- orthorhombic Ag2CdGeS4 (space group Pna21, orthorhombic): HSE calculated band gap 2.0 eV; vs experiment: band gap = 2.32 eV (UV/vis/NIR diffuse reflectance)
- trigonal Mg2CdO3 (space group P-3m1, trigonal): r2SCAN0 calculated band gap 5.0 eV
- InGe3C3N (space group Pm): r²SCAN density 6.23 g/cm³, energy above competing phases 348 meV/atom, cohesive energy 4.89 eV/atom
- CdAlSbSe (space group R3m): AMSET without the carriers' screening of phonons (r2SCAN's bands fitted to HSE06's, with spin-orbit coupling) share of polar phonons in the pure crystal's scattering of electrons at 600 K 97 %, ratio of the best axis's peak power factor with electrons at 600 K by AMSET to the worst axis's at that doping 1.4, peak power factor with electrons at 600 K by AMSET along the best axis 8.1 μW/(cm K²), conductivity with 10¹⁹ electrons per cm³ at 600 K by AMSET 231 S/cm, mobility with 10¹⁹ electrons per cm³ at 600 K by AMSET 144 cm²/(V s)
- Mn3Fe (space group Pmmm): r2SCAN, with independent particles film's extinction coefficient k at 365 nm 3.11, film's refractive index n at 365 nm 2.46
- orthorhombic HoPt (space group Cmcm, orthorhombic): phonons alone in r2SCAN, at 300 K mean free path of electrons at 300 K in r2SCAN 8.7 nm
- TcIr (space group P-6m2): the Boltzmann equation for a metal (r2SCAN, scaled by Ziman's formula, with PBEsol's spin-orbit correction) phonon-limited resistivity at 77 K by Ziman's formula in r2SCAN, with any correction for spin-orbit coupling 1.09 μΩ cm
- zinc-blende CoO: r2SCAN+U (remark: without scattering by spins) lattice thermal conductivity along a at 300 K by the Boltzmann equation in r2SCAN+U 73.71 W/(m K), lattice thermal conductivity along b at 300 K by the Boltzmann equation in r2SCAN+U 73.71 W/(m K), lattice thermal conductivity along c at 300 K by the Boltzmann equation in r2SCAN+U 73.71 W/(m K), lattice thermal conductivity in its best direction at 300 K by the Boltzmann equation in r2SCAN+U 73.71 W/(m K), mean lattice thermal conductivity with one isotope of each element at 300 K by the Boltzmann equation in r2SCAN+U 73.76 W/(m K)
- monoclinic CuCdAlS3 (space group Cm, monoclinic): r²SCAN density 4.05 g/cm³, energy above competing phases 28 meV/atom, cohesive energy 3.79 eV/atom
- monoclinic AgCd2InS4 (space group Cm, monoclinic): r2SCAN+rVV10 lattice thermal conductivity in its best direction at 300 K by the Boltzmann equation in r2SCAN 1.50 W/(m K)
- orthorhombic Ba(ClO4)2 (space group Fddd, orthorhombic): r2SCAN+rVV10 net magnetic moment 0.0 μB/atom
- sulvanite-type Cu3TaS4: r²SCAN density 5.01 g/cm³, energy above competing phases -64 meV/atom, cohesive energy 4.65 eV/atom
- Li3AsO4 (space group Pmn21), (110) surface: r²SCAN surface energy 0.6 J/m2
- orthorhombic YMn2PN (space group Cmcm, orthorhombic): r²SCAN volume 14 Å³/atom
- monoclinic Hf6PtC4 (space group C2/m, monoclinic): HSE net magnetic moment 0.0 μB/atom
- monoclinic PrHfF7 (space group P21, monoclinic): r2SCAN0 (remark: 4f levels left out) calculated least direct gap 10.43 eV
- Ga2SeS (space group P-6m2): r2SCAN+rVV10 bulk modulus 34 GPa
- cubic Ca6MnO8 (space group Fm-3m, cubic): r²SCAN strength of the strongest infrared line 2824 km/mol per formula unit, strength per volume of all the infrared lines 50.68 km/mol per Å³, share of the strongest infrared line in the strength of all 27 %, highest vibration at Γ, without the longitudinal shift 538 cm⁻¹
- double perovskite Mn2CrSbO6: Boltzmann equation in r2SCAN share of the lattice thermal conductivity that is tunnelling between modes at 300 K by the Boltzmann equation in r2SCAN 14.55 %, mean width of the phonons, as a share of their frequency, in r2SCAN at 300 K 3.0 %
- spinel Mg2GeO4: r²SCAN calculated least direct gap 4.12 eV; vs experiment: Mg2GeO4 (spinel, Fd-3m): optical gap = 5.1 eV (film, spectroscopic ellipsometry)
- Co2Ge3O8 (space group Pmn21), (102) surface: r²SCAN (remark: may be polar) surface energy 1.2 J/m2
- tetragonal Ti4WN4 (space group I4/m, tetragonal): r²SCAN shear modulus 185 GPa, Young's modulus 456 GPa
- cubic TiNbRe2 (space group Fm-3m, cubic): r²SCAN formation energy -0.4 eV/atom
- cubic GdNi7O12 (space group Im-3, cubic): r²SCAN formation energy -1.4 eV/atom